crystal  space group  case  method  remark  result  measured
CdSe  Fm-3m  -  PET-OMat-S (machine-learned potential)  -  volume 23.7 Å³ per atom  CdSe (P63mc): volume = 28.05 Å³/atom (diffraction)
In3AlSc2N6  P2/m  -  LDA  doubtful: it includes the strain energy of another functional's geometry  excess enthalpy over a mechanical mixture of P2/m ScInN2 and P2/m AlInN2 17.93 meV per atom  -
Li2GeTeO6  R3  -  PBEsol  -  mean high-frequency relative permittivity 3.590; isotropically averaged refractive index n(λ → ∞) 1.895; n_e − n_o -0.206  -
Sb2SeSTe  P2/m  Al on the Sb site (AlSb) (next to 2 S, 1 Se and 3 Te), 1-in-16 replacement  vdW-DF-cx  -  calculated largest E_g near the Fermi energy 0.622 eV; calculated E_gap (HOMO-LUMO) 0.622 eV  -
Ga5CoY  P4/mmm  -  PBE  -  lattice parameter along the a axis 4.229 Å; c lattice constant 6.843 Å  a = 4.218, c = 6.805 Å (HoCoGa5 type)
MoPtSe3Te  P3m1  I on the Te site (ITe), 1-in-4 replacement  rev-vdW-DF2  -  lattice parameter along the a axis 3.473 Å; c lattice constant 12.78 Å; mean dopant–neighbour distance over the 3 closest atoms 2.762 Å; ΔV_atom/V_atom -0.410 %  -
Pb2STe  R-3m  -  HSE06  -  calculated minimum vertical band gap 0.927 eV  -
AlGa3As2P2  Cmm2  -  GFN1-xTB (tight binding)  -  excess enthalpy over a mechanical mixture of P-43m AlGa3P4 and P-43m AlGa3As4 -22.75 meV per atom  -
Zn2HgCd2S5  Cm  -  PBE  -  calculated E_gap 0.87 eV  -
CuLiO2  C2/m  (100) slab, t_film = 7.5 Å  PBEsol  -  electron affinity χ 5.75 eV  -
WNbSi4  C2/m  (100) slab, t_film = 16.1 Å  rev-vdW-DF2  -  near-Fermi-level density of states (DOS, window half-width ≈ 0.2 eV) 0.460 states/eV per atom  -
TlNi2S2  I4/mmm  (101) slab, t_film = 3.6 Å  r2SCAN  -  surface energy γ 0.40 J m⁻²  -